Bi2S3, sheet, -1% biaxial strain in its plane by PET-OMat-S (machine-learned potential) => strain energy per atom 0.937 meV atom⁻¹, mean normal membrane stress (tension positive) -0.372 N/m
zincblende boron monophosphide, (001) in-plane biaxial strain of -1.5% by GFN1-xTB (tight binding) => mean atomic volume 11.7 Å³ per atom; vs experimental value: unstrained BP (F-43m): volume 11.77 Å³/atom (diffraction)